DFT results

PBEsol gives a (1 0 0)-oriented surface of rubidium chromium chloride Rb2CrCl4 (I4/mmm) (film thickness 5.0 Å) an electron affinity of 3.6 eV.
HSE06 gives a (1 0 0)-oriented surface of Ag3PTe4 (Pmn2_1) (film thickness 17.3 Å) an avg. NN distance r_NN of 2.601 Å, a film thickness t from the outermost nuclear positions of 16.77 Å and a minimum interatomic distance of 2.482 Å.
r2SCAN predicts that Ta substituting for Ti (site 2 of 2) in Ti2Fe2Rh2GaAl (P-4m2) (1 in 8) has a cell length a of 4.201 Å, a length of lattice vector c of 5.942 Å, a doped-site bond distance d_avg, averaged over the 8 nearest neighbours of 2.576 Å and a ΔV_atom/V_atom of 0.804 %.
r2SCAN gives Ni_Au in auricupride (AuCu3) (site fraction 1/8) a cell length a of 3.713 Å, a doped-site bond distance d_avg, averaged over the 12 nearest neighbours of 2.554 Å and a ΔV_atom/V_atom of -1.855 %.
LDA gives La2Co2Ge2N (C2/m) an electronic density of states near the Fermi level (within about 0.2 eV) of 0.890 states/eV per atom.
r2SCAN gives neutral V_Nb (site 2 of 2) in Nb4InSiC2 (P-6m2) (32-atom host supercell) an electronic density of states near the Fermi level (within about 0.4 eV) of 0.446 states/eV per atom.
SCAN+rVV10 gives Bi substituting for Sb (next to 1 Al and 3 In) in In3AlPSb3 (R3m) (16.7% Bi) an electronic density of states near the Fermi level (within about 0.4 eV) of 0.050 states/eV per atom.
r2SCAN+D3(BJ) predicts that As_Se (site 1 of 4) in 6R-TaSe2 (site fraction 1/16) (remark: doubtful: the cells may differ in a second way, such as a distortion that only some of them made, so their differences needn't come from the stated change) has an electronic density of states near the Fermi level (within about 0.4 eV) of 0.494 states/eV per atom.
PBEsol predicts that O_F (site 1 of 2) in indium titanium fluoride In2TiF6 (C2/m) (site fraction 1/18) has a net μ_spin per cell of 1 μB and a largest on-site spin moment of 0.123 μB.
PBEsol predicts that Mn2Pt10AsP (I4/mmm) has an electronic density of states near the Fermi level (within about 0.4 eV) of 0.475 states/eV per atom, a degree of spin polarisation around E_F of 38.16 %, a largest on-site spin moment of 3.845 μB, an orbital magnetic moment of the most magnetic element of 0.022 μB, an energy of mixing ΔE_mix (reference states: MnPt5P and MnPt5As, both in space group P4/mmm) of 7.251 meV per atom and a Voigt–Reuss–Hill shear modulus of 81.19 GPa.
r2SCAN predicts that Ti2Sn (P63/mmc) has an electronic density of states near the Fermi level (within about 0.4 eV) of 0.783 states/eV per atom.
HSE06 predicts that a (1 0 0)-oriented surface of Ni-In compound NiIn2 (Fddd) (film thickness 7.9 Å) has an electronic density of states near the Fermi level (within about 0.2 eV) of 0.366 states/eV per atom.
HSE06 predicts that the (10-10) surface of NiRhF6 (R-3) (5.7 Å film) has a total magnetic moment per atom of 0.3 μB per atom.
HSE06+D3(BJ) predicts that Sb substituting for Ta in TaMoS4 (R3m) (1 in 4) has a substitution energy of 5.3 eV.
r2SCAN+SOC gives Y8BTe4S3 (R-3m) an electronic density of states near the Fermi level (within about 0.4 eV) of 0.317 states/eV per atom.
OFR2 predicts that Cu3Ru3Nb2 (P-3m1) (remark: doubtful: it includes the strain energy of another functional's geometry) has an E_f of -0.1 eV atom⁻¹.
MACE-MPA-0 (machine-learned potential) gives the Hf-Sc-Pt-Ag compound Hf2ScPt2Ag3 (Amm2) an E_f of -0.6 eV atom⁻¹.
HSE06 predicts that a (0 1 0)-oriented surface of Sr2ZnNBi (P2_1/m) (film thickness 8.4 Å) has an E_surf of 0.7 J/m^2.
Experiment gives LiSrBO3 (P21/c) an optical gap of 5.81 eV (powder, Gd-doped phosphor study, sol-gel, diffuse reflectance). HSE06 predicts that Ca_Sr in LiSrBO3 (P2_1/c) (site fraction 1/4) has a calculated max. energy gap near E_F of 6.288 eV and a calculated energy gap between occupied and unoccupied states of 6.288 eV.
r2SCAN+rVV10 predicts that the tin germanide SnGe5 (P2_1/m) has an electronic density of states near the Fermi level (within about 0.4 eV) of 0.044 states/eV per atom.
PBEsol predicts that a neutral vanadium-on-Ag antisite in potassium silver vanadium oxide KAg2VO4 (I-42m) (32-atom host supercell) (remark: doubtful: the moment doesn't fit the electron count, so bands are partly filled on this k-mesh) has a net μ_spin per cell of 3.224 μB and a largest on-site spin moment of 1.424 μB.
r2SCAN+SOC gives Nb4B2SnAs (P-6m2) (remark: doubtful: it includes the strain energy of another functional's geometry) an E_f of -0.6 eV atom⁻¹.
HSE06 gives the gallium aluminum phosphide Ga4AlP5 (R3m) a calculated max. energy gap near E_F of 2.264 eV and a calculated energy gap between occupied and unoccupied states of 2.264 eV.
Experimentally, ZrO2 (P21/c) has a volume of 11.73 Å³/atom (298 K, diffraction). r2SCAN+D3(BJ)-ATM gives monoclinic ZrO2 (P2_1/c) a mean atomic volume of 12 A^3/atom.